As measured, Sr2Mn2O5 (Pbam) has a volume of 12.58 Å³/atom (diffraction). Sr₂Mn₂O₅ (space group Pbam) was studied in r2SCAN+U, where its average volume per atom equals 12.6 Å3/atom.